Computed values

HSE06 hybrid DFT gives Cs2Sn2BrCl5 in No. 7 a theoretical minimum direct energy gap of 3.31 eV and a theoretical SOC-corrected band gap of 3.27 eV.
HSE06 hybrid DFT gives boron nitride (BN) in No. 187 a theoretical minimum direct energy gap of 5.98 eV, a ρ of 1.70 g/cc and an E_hull (compound itself excluded from the hull) of -1207 meV atom⁻¹. Experiment gives BN (cubic (cBN), F-43m) a density of 3.43 g/cm³ (293 K). Experiment gives BN (hexagonal (h-BN), P63/mmc) a smallest direct gap of 6.4 eV (film, 300 K, photocurrent spectroscopy).
HSE06 hybrid DFT predicts that MgBe2Cl6 in No. 15 has a theoretical minimum direct energy gap of 7.08 eV.
HSE06 hybrid DFT gives lanthanum ammonium sulfate (NH4La(SO4)2) in No. 11 a theoretical minimum direct energy gap of 7.62 eV.
r2SCAN meta-GGA gives Sr2(BO3)(IO3) in No. 6 a theoretical minimum direct energy gap of 1.90 eV.
HSE06 hybrid DFT predicts that ilmenite-type CuVO3 in R-3 has a theoretical minimum direct energy gap of 1.48 eV.
HSE06 hybrid DFT gives radium carbonate (RaCO3) in No. 59 a theoretical minimum direct energy gap of 6.75 eV.
HSE06 hybrid DFT gives K2NbVO6 in No. 160 a theoretical minimum direct energy gap of 3.51 eV.
HSE06 hybrid DFT predicts that NaCaScBr6 in No. 149 has a theoretical minimum direct energy gap of 4.61 eV.
HSE06 hybrid DFT predicts that CuSnSbSe3 in Pmn21 has a theoretical minimum direct energy gap of 0.93 eV.
HSE06 hybrid DFT gives K2TeSe2 in Immm a theoretical minimum direct energy gap of 1.23 eV.
vdW-DF-cx predicts that stannous sulfide (SnS) in No. 62 has a theoretical minimum direct energy gap of 0.76 eV. Measurements on it find a smallest direct gap of 1.3 eV (orthorhombic, approximate).
HSE06 hybrid DFT gives Mn2O3 in R-3 a theoretical minimum direct energy gap of 2.55 eV and a ρ of 5.15 g/cc. In the lab, Mn2O3 (phase not stated) shows a density of 4.9 g/cm³. In the lab, Mn2O3 (ζ, perovskite, P-1) shows a band gap of 0.45 eV (direct).
HSE06 hybrid DFT gives As4Te5I2 in No. 166 a theoretical minimum direct energy gap of 0.93 eV.
r2SCAN meta-GGA gives NbP5O15 in No. 1 a theoretical minimum direct energy gap of 2.78 eV.
HSE06 hybrid DFT predicts that Bi2WO6 in Aea2 has a theoretical minimum direct energy gap of 3.31 eV.
HSE06 hybrid DFT gives LiCaN in No. 62 a theoretical minimum direct energy gap of 2.42 eV, a ρ of 2.40 g/cc and an E_hull (compound itself excluded from the hull) of -37 meV atom⁻¹.
HSE06 hybrid DFT predicts that CuHgSeBr in No. 51 has a theoretical minimum direct energy gap of 1.81 eV.
r2SCAN meta-GGA gives PbCN2 in C2/m a theoretical minimum direct energy gap of 1.82 eV.
r2SCAN meta-GGA predicts that LiBi2NbO6 in R3 has a theoretical minimum direct energy gap of 3.54 eV.
HSE06 hybrid DFT predicts that Cu2HgSnTe4 in No. 121 has a theoretical minimum direct energy gap of 0.42 eV, a ρ of 6.53 g/cc and an E_hull (compound itself excluded from the hull) of -15 meV atom⁻¹. In the lab, it shows a density of 6.81 g/cm³ (tetragonal, calculated from lattice parameters, X-ray diffraction).
r2SCAN+rVV10 gives Sr3Ru(CN)4 in No. 1 a theoretical minimum direct energy gap of 1.62 eV.
HSE06 hybrid DFT gives thallium(I) metavanadate (TlVO3) in No. 57 a theoretical minimum direct energy gap of 4.08 eV.
HSE06 hybrid DFT gives K2Zn(N3)4 in No. 121 a theoretical minimum direct energy gap of 5.11 eV.
HSE06 hybrid DFT predicts that Sn2SiF8 in C2 has a theoretical minimum direct energy gap of 6.09 eV.
HSE06 hybrid DFT predicts that rock-salt yttrium(III) nitride in No. 225 has a theoretical minimum direct energy gap of 1.54 eV, a ρ of 5.87 g/cc and an E_hull (compound itself excluded from the hull) of -1806 meV atom⁻¹. Measurements on it find a smallest direct gap of 1.45 eV (powder, optical absorption edge) and a density of 5.9 g/cm³.
r2SCAN meta-GGA predicts that scandium oxide fluoride (ScOF) in No. 11 has a theoretical minimum direct energy gap of 5.06 eV.
HSE06 hybrid DFT predicts that diniobium pentoxide (Nb2O5) in No. 82 has a theoretical minimum direct energy gap of 3.85 eV. When Nb2O5 (orthorhombic, Pbam) is measured, the band gap is 3.5 eV.
HSE06 hybrid DFT gives tetragonal LiYO2 a theoretical minimum direct energy gap of 5.95 eV.
HSE06+D3 gives Pb3Se2Br2 in No. 166 a theoretical minimum direct energy gap of 1.42 eV, a ρ of 7.34 g/cc and an E_hull (compound itself excluded from the hull) of 33 meV atom⁻¹. Experiment gives Pb3Se2Br2 (cubic) a density of 7.707 g/cm³ (X-ray density).
HSE06 hybrid DFT gives Be8P2Se5 in P42/nmc a theoretical minimum direct energy gap of 1.72 eV.
HSE06 hybrid DFT predicts that CsSnBrCl2 in No. 14 has a theoretical minimum direct energy gap of 3.90 eV and a theoretical SOC-corrected band gap of 3.79 eV. Experiment gives CsSnBrCl2 (alloy, Pm-3m) a band gap of 2.42 eV (diffuse reflectance).